DFT results

| crystal | symmetry | case | experiment | theory | remark | result |
|---|---|---|---|---|---|---|
| hexagonal SrPtAl | P$\bar{6}$2m, #189 | - | - | HSE12s | - | average volume per atom 21.9 Å³ per atom |
| As4Se3 | R-3m | at 1.5 GPa | - | TASK | - | theoretical electronic band gap 0.00 eV |
| Zr2ZnAl3 | P63/mmc | - | - | DFT-HSE06 | - | average volume per atom 17.4 Å³ per atom |
| BeZnSeTe | P3m1 | - | - | DFT-r2SCAN | - | isotropic average of the lattice thermal conductivity tensor at 300 K 20.08 W/mK; lattice thermal conductivity perpendicular to the c axis at 300 K 21.67 W/mK; c-axis lattice thermal conductivity at 300 K 16.89 W/mK; direction-averaged lattice contribution to the thermal conductivity at 300 K with every element isotopically pure 21.94 W/mK |
| OII-HfO$_2$ | - | ε$_{biax}$ = +2.4% in the (001) plane, all other strains zero | - | DFT-r2SCAN | - | energy relative to the unstrained structure 19.59 meV/atom; avg. in-plane stress (+ = tension) 12.39 GPa |
| trigonal Cd$_6$Te$_5$Se | P31m, #157 | - | - | DFT-PBEsol | - | v$_L$ (polycrystal) 3.242 km/s; transverse acoustic velocity v$_T$ in polycrystalline form 1.544 km/s; θ$_D$^el 161.0 K |
| Pb2SBr2 | R-3m | - | - | GLLB-SC | - | theoretical electronic band gap 2.73 eV |
| CuAu-ordered CuInS2 | P-4m2 | - | CuInS2 (I-42d): formation enthalpy -222 kJ/mol (give or take 0.034, from 902 to 1,110 K, by Knudsen-cell mass spectrometry) | DFT-r2SCAN | - | formation enthalpy -0.65 eV atom⁻¹ |
| monoclinic FrCs$_2$K$_3$Br$_6$ | C2/m, #12 | - | - | DFT-r2SCAN | - | formation enthalpy -2.07 eV atom⁻¹ |
| B3P2Sb | P3m1 | -1% biaxial strain in the (0001) plane | - | DFT-PBEsol | without LO-TO splitting | highest-frequency Γ mode without LO–TO splitting 803 cm⁻¹ |
| Mo | Im-3m | +0.8% biaxial strain in the (111) plane | - | DFT-PBEsol | - | basal-plane ρλ 5.928 10⁻¹⁶ Ω m²; ρλ figure of merit for c-axis transport 5.953 10⁻¹⁶ Ω m²; energy relative to the unstrained structure 2.852 meV/atom; avg. in-plane stress (+ = tension) 3.549 GPa |
| hexagonal TiWRuC | P$\bar{6}$m2, #187 | - | - | DFT-PBEsol | - | minimum optical phonon frequency ω$_{min}$ at the Γ point (imaginary modes negative) 55.97 cm⁻¹; phonon-limited basal-plane resistivity at 300 K 24.51 uOhm cm; e-ph resistivity at 300 K (I ∥ c) 105.9 uOhm cm; electron-phonon coupling strength λ 0.493; mean free path of electrons at 300 K 4.218 nm |
| trigonal HfCr$_2$SiC$_4$ | P3m1, #156 | - | - | r2SCAN+rVV10 | - | average volume per atom 11.4 Å³ per atom |
| triclinic Nb$_2$O$_2$IBr$_3$ | P1, #1 | +1% [010] uniaxial strain | - | r2SCAN+rVV10 | - | theoretical minimum vertical band gap 1.192 eV |
| MgAuCu₂ | No. 139 | - | - | DFT-PBEsol | - | elastic tensor component C$_{13}$ 111.9 GPa; elastic tensor component C$_{33}$ 153.4 GPa; elastic tensor component C$_{44}$ 74.11 GPa; orientationally averaged unscreened plasma frequency 8.094 eV; Drude ħω_p (ab-plane component) 7.783 eV; c-axis unscreened plasma energy 8.681 eV |
| trigonal ScGeIO$_6$ | P312, #149 | - | - | DFT-r2SCAN | - | average volume per atom 13.1 Å³ per atom |